First-principles data

As measured, PtFe (P4/mmm) has an ordered moment of 2.8 μB (for Fe, by neutron diffraction, on a bulk sample). When L10 PtFe [P4/mmm, #123] (under biaxial strain of +1.6% in the (001) plane, other dimensions fixed) is calculated with LDA, the DOS within ~0.2 eV of E_F is 0.744 states/eV per atom, the Fermi-surface average of v_F is 4.461 10⁵ m/s, the near-E_F spin polarization is -42.07 % and the maximum site-projected spin moment is 2.911 μ_B.